Computed values

crystal & symmetry & case & method & remark & result & measured \\
\hline
Rh4CuAl5 & P4/mmm & -2.4% (001) biaxial strain & BLYP & - & volume 13.7 Å³/atom & - \\
Au2In2SnSb & R3m & - & PBEsol & - & volume 24.3 Å³/atom & - \\
hP12-tungsten diboride & P6_3/mmc & - & HSE06 & - & calculated band gap 0.00 eV & band gap = 0 eV (metallic, no gap) \\
Ta6CrMo5 & Immm & - & PBEsol & - & volume 16.0 Å³/atom & - \\
Al2Ge2O7 & C2/m & at 9 GPa & HSE06 & doubtful & hole mass (harmonic mean over directions) 1.625 m_e & - \\
EuCuSF & P4/nmm & - & PBEsol & - & magnetic moment 1.75 μB/atom & - \\
PbO & Fm-3m & on the lattice of BaO & LAK & - & calculated smallest direct gap 0.490 eV & unstrained PbO (P4/nmm): smallest direct gap = 2.84 eV (300 K, optical absorption) \\
LaTaO4 & Cmc21 & - & r2SCAN & - & calculated band gap 3.64 eV & - \\
C20H18N4 & P-1 & - & BEEF-vdW & - & formation energy -0.03 eV/atom & - \\
RaAs2O6 & P-31m & - & SOGGA & - & hole mass (harmonic mean over directions) 2.090 m_e & - \\
In4GaScSb6 & Pmm2 & - & r2SCAN & - & hole mass (harmonic mean over directions) 0.199 m_e & - \\
Ba2ZrNbO6 & P4/mmm & - & SevenNet-l3i5 (machine-learned potential) & without LO-TO splitting & highest zone-center phonon 653 cm-1 & - \\
Ta5NbMo6 & Immm & - & r2SCAN & - & density of states within about 0.4 eV of the Fermi level 0.730 states/eV per atom & - \\
CsRbWO4 & I-4 & - & PBEsol & - & shear modulus (Hill average) 2.45 GPa; Young's modulus (Hill average) 7.01 GPa; elastic constant C11 24.26 GPa; elastic constant C12 15.97 GPa; elastic constant C13 14.04 GPa & - \\
As2SSe2 & C2/m & at 0.5 GPa & HSE06+D3(BJ) & - & calculated smallest direct gap 1.246 eV & - \\
BaPbSn2O6 & R32 & - & LC-ωPBE & - & calculated smallest direct gap 8.743 eV & - \\
wurtzite cadmium sulfide & - & -1% (10-10) biaxial strain & HSE06@PBE & - & calculated smallest direct gap 2.129 eV & unstrained CdS (P63mc): band gap = 2.4 eV (bulk) \\
Ni2AuIn & F-43m & - & MACE-MPA-0 (machine-learned potential) & without LO-TO splitting & highest zone-center phonon 165 cm-1 & - \\
Cs2SnCl4I2 & I4/mmm & - & LDA & - & median energy of the optical transitions 6.996 eV & - \\
MnPt7 & Cmmm & +0.75% biaxial strain in the (001) plane & PBEsol+DMFT & - & largest lasting moment of a d shell in the paramagnet 3.933 μB; largest instantaneous moment of a d shell 4.043 μB & - \\
Zn3In2Se6 & R3 & - & TASK & - & calculated smallest direct gap 2.160 eV & - \\
Zr4GaSiC2 & P-6m2 & +1.2% (10-10) biaxial strain & PBEsol & - & density of states within about 0.2 eV of the Fermi level 0.352 states/eV per atom; energy relative to the unstrained cell 4.182 meV/atom; mean in-plane stress, positive in tension 3.457 GPa & - \\
CsNiS2 & Immm & - & PET-OMat-S (machine-learned potential) & - & lowest optical phonon at the zone centre (negative if imaginary) 10.17 cm⁻¹ & - \\
Zn5Te2SSe2 & P1 & 39% unlike-species pairs, P1 ordering & r²SCANh & doubtful: it includes the strain energy of another functional's geometry & energy relative to the P1 order with 67% unlike pairs 1.754 meV/atom & - \\
VFe2Ni5 & I4/mmm & - & PBEsol & doubtful & transverse speed of sound in a polycrystal 3.481 km/s; elastic Debye temperature 523.0 K & - \\
CdHg4S3Te2 & Imm2 & - & r2SCAN & - & volume 29.6 Å³/atom & - \\
CeLaCd3Pb3 & P-4m2 & +2.4% (100) biaxial strain & SevenNet-0 (machine-learned potential) & - & energy relative to the unstrained cell 4.748 meV/atom; mean in-plane stress, positive in tension 1.079 GPa & - \\
chalcopyrite zinc silicon phosphide & - & -2.4% (110) biaxial strain & GW (G0W0@r²SCAN) & - & calculated band gap 1.73 eV & unstrained ZnSiP2 (chalcopyrite, I-42d): band gap = 2.07 eV \\
Hf3ZrO8 & P-4m2 & - & SCAN & doubtful: it includes the strain energy of another functional's geometry & formation energy -3.86 eV/atom & - \\
Mn4Pt2LiCu & C222 & - & SevenNet-l3i5 (machine-learned potential) & - & formation energy -0.15 eV/atom & - \\
AgBiSb2Te4 & Pmmm & - & r²SCAN+D3(BJ) & - & calculated band gap 0.00 eV & - \\
Cu4S3Se & P-4m2 & - & MACE-MPA-0 (machine-learned potential) & - & formation energy -0.19 eV/atom & - \\